Calculated properties

formula  space group  case  observed  theory  remark  result
rhombohedral FeIn(BO$_{3}$)$_{2}$  R-3, rhombohedral  neutral oxygen vacancy defect (VO), O-rich chemical potentials  -  r2SCAN+U  -  defect formation energy 4.92 eV
rhombohedral bismuth telluride  -  -  band gap = 0.15 eV (300 K)  HSE06  -  computed bandgap 0.87 eV
Sc5Pb3  P63/mcm  (10-12) surface  -  r²SCAN  -  surface formation energy 1.03 J m-2
tetragonal Ag$_{2}$BeSnTe$_{4}$  I-4, tetragonal  carriers: holes  -  HSE06 with spin-orbit coupling where it matters, averaged at 300 K, over all directions  -  average hole effective mass (HSE06) 0.48 m_e
orthorhombic indium monosulfide (InS)  Pnnm, orthorhombic  -  band gap = 1.9 eV (single crystal, 300 K, optical measurements)  an optimally tuned hybrid with spin-orbit coupling  -  computed bandgap 2.32 eV
CdSnSbP  Cc  (010) surface  -  HSE06, as a correction to r2SCAN+rVV10  -  HSE06-calculated ionization energy (IE) 5.03 eV; HSE06 electron affinity 4.24 eV
monoclinic Ag$_{2}$ZrF$_{7}$  C2/c, monoclinic  -  -  r2SCAN+rVV10  the magnetic order is undecided  net magnetic moment μ 0.10 μB/atom
tetragonal Hf$_{3}$TiO$_{8}$  I-42m, tetragonal  -  -  r²SCAN  -  formation energy from the elements -3.65 eV atom⁻¹
tetragonal TaAu$_{5}$  P4/mmm, tetragonal  -  -  r²SCAN  -  ρ 18.45 g/cm3; formation energy with respect to competing phases 4 meV per atom; cohesive energy (E$_{coh}$) 4.23 eV atom⁻¹; electronic DOS g(E$_{F}$) 0.45 per eV per atom
orthorhombic InSbSe  Pbam, orthorhombic  -  -  HSE06  -  computed smallest valence-to-conduction band separation at the same k-point 1.17 eV
triclinic Sc$_{8}$SnSi$_{7}$O$_{28}$  P1, triclinic  non-spin-polarized  -  r2SCAN0  -  computed smallest valence-to-conduction band separation at the same k-point 7.36 eV; ρ 3.65 g/cm3
Ag₂CuPTe₄ (001)  I4̄, #82  -  -  r2SCAN+rVV10  -  surface formation energy 0.46 J m-2